Computed values

MACE-MPA-0+D3(BJ) (machine-learned potential) run on C10H10Cl4N2Pt (C2/m), at 3 GPa (remark: without LO-TO splitting) finished: highest Γ-point phonon frequency = 3204 cm-1
PBEsol+DMFT run on AuAgTi6 (Pm-3) finished: long-time d-shell moment in the paramagnet (maximum over sites) = 0.217 Bohr magnetons, max. d-shell μ_inst = 1.679 Bohr magnetons, quasiparticle mass enhancement = 1.249
SevenNet-0 (machine-learned potential) run on CdSnPb2Te4 (R-3m) finished: enthalpy of formation = -0.4 eV atom⁻¹
r²SCAN run on Ni5S (C2/m) finished: volume = 11 Å3/atom
SevenNet-0 (machine-learned potential) run on Nb2AlC MAX phase (P63/mmc) finished: VRH shear modulus G = 48.97 GPa, isotropic Young's modulus in the Voigt–Reuss–Hill (VRH) scheme = 133.2 GPa, single-crystal elastic constant C11 = 212.5 GPa, single-crystal elastic constant C12 = 123.1 GPa, single-crystal elastic constant C13 = 126.3 GPa, single-crystal elastic constant C33 = 249.6 GPa; vs lab value: shear modulus 117 GPa (polycrystal, ultrasonic speeds of sound), Young's modulus 286 GPa
r²SCAN run on Ni7CoSi2 (I4/mmm) (remark: not the ground state) finished: magnetic moment per atom = 0.4 μB/atom
LAK run on Al2GaPdIr2Hf3 (Amm2) finished: computed bandgap = 0.0 eV
rev-vdW-DF2 run on W3TaS2Se4Te2 (P3m1), P3m1 order with 8% unlike pairs finished: D(E) averaged from about 0.4 eV below to about 0.4 eV above EF = 0.212 states/eV per atom, E − E(P3m1 order, 0% unlike pairs) = -4.648 meV/atom
PBEsol run on SnCd2La5 (I4/mcm), -1.2% (001) biaxial strain finished: volume = 30 Å3/atom
PET-MAD-S 1.6 (machine-learned potential) run on Mo2O3 (R-3c), uniaxial [11-20] strain of -1% finished: energy relative to the unstrained structure = 0.713 meV/atom, uniaxial normal stress (compression negative) = -2.349 GPa
PBEsol run on In7Bi3As2Sb2 (R3m) finished: computed bandgap = 0.0 eV
r²SCAN run on SnRhTiLi (F-43m) finished: Hill-averaged Poisson ratio = 0.297, longitudinal wave velocity of the polycrystalline aggregate = 5.507 km/s, polycrystalline transverse sound velocity = 2.959 km/s, θD from elastic constants = 395.2 K